We ran MS0 on Sc2HfZrTi4Sb4 [Amm2, #38] and found that its volume is 20.5 Å³ per atom.
When RbAsH [P-1, #2] is calculated with r2SCAN+D4, the volume is 25.6 Å³ per atom.
When Co3NiAl4 [Im-3m] is calculated with DFT (r2SCAN), the volume is 11.5 Å³ per atom.
We ran OFR2 on CaRu2C2 [Fddd, #70] and found that its volume is 13.4 Å³ per atom.
We ran MACE-MPA-0 (machine-learned potential) on Mn3Rh [Pm-3m, #221] and found that its volume is 12.8 Å³ per atom.
We ran SCAN on lutetium nickel borocarbide [I4/mmm, #139] ([001] axis strained uniaxially by +1%) and found that its volume is 10.3 Å³ per atom.
We ran vdW-DF3-opt1 on ζ-niobium pentoxide and found that its volume is 11.9 Å³ per atom. In experiments on it, the volume is 11.91 Å³/atom (diffraction).
When Ba3ZnCdSb4 [Cm, #8] is calculated with DFT (PBEsol), the volume is 32.9 Å³ per atom.